NaBa3IrO6 (R-3c): theory against experiment

### Volume
| source | value | notes |
|---|---|---|
| DFT-r2SCAN | 16.06 Å³/atom | calculated |
| measured | 16.02 Å³/atom | diffraction |

### Lattice constant a
| source | value | notes |
|---|---|---|
| DFT-r2SCAN | 10.15 Å | calculated |
| measured | 10.128 Å | single crystal, single-crystal X-ray diffraction |

### Lattice constant c
| source | value | notes |
|---|---|---|
| DFT-r2SCAN | 11.87 Å | calculated |
| measured | 11.905 Å | diffraction |